Calculated properties

1. Na₂In₂GeS₆ (space group Cc): optB86b-vdW average volume per atom 25.2 Å^3/atom [experimental value: volume = 25.07 Å³/atom (293 K, diffraction)]
2. orthorhombic silver niobate (space group Pbcm): PBEsol average volume per atom 12.0 Å^3/atom [experimental value: volume = 12.15 Å³/atom (292 K, diffraction)]
3. rhenium(VII) oxide (Re₂O₇) (space group P2₁2₁2₁): PET-OMATPES (a learned potential that was trained on r2SCAN), at its own relaxed structure and not DFT's average volume per atom 14.6 Å^3/atom [experimental value: volume = 14.38 Å³/atom (diffraction)]
4. NaCl-type neodymium nitride: HSE06+D3 average volume per atom 16.5 Å^3/atom [experimental value: volume = 17.08 Å³/atom (diffraction)]
5. witherite (BaCO3) (space group Pnma): PET-MAD (a learned potential that was trained on r2SCAN), at its own relaxed structure and not DFT's average volume per atom 15.2 Å^3/atom [experimental value: volume = 15.19 Å³/atom (diffraction)]
6. zirconium triiodide (ZrI₃) (space group Pmmn): r2SCAN-L average volume per atom 41.4 Å^3/atom [experimental value: ZrI3 (P63/mcm): volume = 37.78 Å³/atom (diffraction)]
7. Bi2Ge3O9 (space group P63/m): BEEF-vdW average volume per atom 16.2 Å^3/atom [experimental value: volume = 14.86 Å³/atom (diffraction)]
8. niobium pentabromide (NbBr₅) (space group P1̄): LAK average volume per atom 32.3 Å^3/atom [experimental value: volume = 30.28 Å³/atom (215 K, diffraction)]
9. manganese germanium diarsenide (MnGeAs₂) (space group I4̄2d): PBE average volume per atom 23.6 Å^3/atom
10. Sn2P2S6 (space group Pc): RPBE (remark: it relaxed far from the starting structure) average volume per atom 36.4 Å^3/atom [experimental value: volume = 22.86 Å³/atom (diffraction)]
11. potassium hydroxide (KOH) (space group P2₁/c): optB88-vdW average volume per atom 13.6 Å^3/atom [experimental value: volume = 14.04 Å³/atom (diffraction)]
12. WCl6 (space group R-3): vdW-DF-cx average volume per atom 26.1 Å^3/atom [experimental value: volume = 25.50 Å³/atom (diffraction)]
13. Li₂Pd₃B (space group P4₃32): vdW-DF3-opt2 average volume per atom 12.9 Å^3/atom [experimental value: volume = 12.83 Å³/atom (diffraction)]
14. perovskite samarium chromite: rVV10 average volume per atom 11.7 Å^3/atom [experimental value: SmCrO3 (Pm-3m): volume = 11.50 Å³/atom (diffraction)]
15. ErVO4 (space group I41/amd): LDA average volume per atom 12.4 Å^3/atom [experimental value: volume = 13.17 Å³/atom (diffraction)]
16. orthorhombic dicobalt silicide: B3LYP average volume per atom 11.2 Å^3/atom [experimental value: volume = 10.89 Å³/atom (diffraction)]
17. TiNiSb (space group F-43m): r2SCAN0 average volume per atom 17.4 Å^3/atom [experimental value: volume = 16.87 Å³/atom (diffraction)]
18. CsCl-type MgAg: PBEsol, at 300 K with vibrations, on the crystal relaxed again in that average volume per atom 18.1 Å^3/atom [experimental value: volume = 18.00 Å³/atom (diffraction)]
19. bismuthinite (bismuth sulfide) (space group Pnma): PBE0 average volume per atom 26.1 Å^3/atom [experimental value: volume = 25.11 Å³/atom (diffraction)]
20. calcium oxide (CaO): PET-OMATPES (a learned potential that was trained on r2SCAN), at its own relaxed structure and not DFT's average volume per atom 13.9 Å^3/atom [experimental value: volume = 13.92 Å³/atom (300 K, diffraction)]
21. nickel orthoborate (Ni₃(BO₃)₂) (space group Pnnm): BLYP average volume per atom 9.7 Å^3/atom [experimental value: volume = 9.07 Å³/atom (diffraction)]
22. ScCu₂ (space group I4/mmm): HSE06+D3 average volume per atom 14.2 Å^3/atom
23. 2H-tungsten diselenide: LAK average volume per atom 22.3 Å^3/atom [experimental value: volume = 20.26 Å³/atom (diffraction)]
24. Heusler Cu₂NiSn: HSE06+D3 average volume per atom 12.9 Å^3/atom [experimental value: volume = 13.26 Å³/atom (diffraction)]
25. D024 TiPd₃: BLYP average volume per atom 15.9 Å^3/atom [experimental value: TiPd3 (Pm-3m): volume = 13.94 Å³/atom (diffraction)]
26. B1 potassium iodide: r2SCAN0 average volume per atom 44.5 Å^3/atom [experimental value: volume = 43.78 Å³/atom (diffraction)]
27. Pb₂VO₂(SeO₃)₂Cl (space group P2₁): revPBE+D3 (remark: D3 may have made this false) average volume per atom 16.0 Å^3/atom [experimental value: volume = 15.75 Å³/atom (293 K, diffraction)]
28. TiRh3 (space group Pm-3m): r2SCANh average volume per atom 13.8 Å^3/atom [experimental value: volume = 13.96 Å³/atom (diffraction)]
29. strontium nitrate (Sr(NO₃)₂) (space group Pa3̄): vdW-DF-cx average volume per atom 13.0 Å^3/atom [experimental value: volume = 13.29 Å³/atom (173 K, diffraction)]
30. rock salt dysprosium arsenide: BLYP average volume per atom 25.8 Å^3/atom [experimental value: volume = 24.14 Å³/atom (diffraction)]
31. gadolinium iron borate (GdFe₃(BO₃)₄) (space group R32): r2SCANh average volume per atom 10.0 Å^3/atom [experimental value: volume = 9.87 Å³/atom (297 K, diffraction)]
32. BaMn₂P₂ (space group I4/mmm): optB88-vdW average volume per atom 19.9 Å^3/atom [experimental value: volume = 21.29 Å³/atom (diffraction)]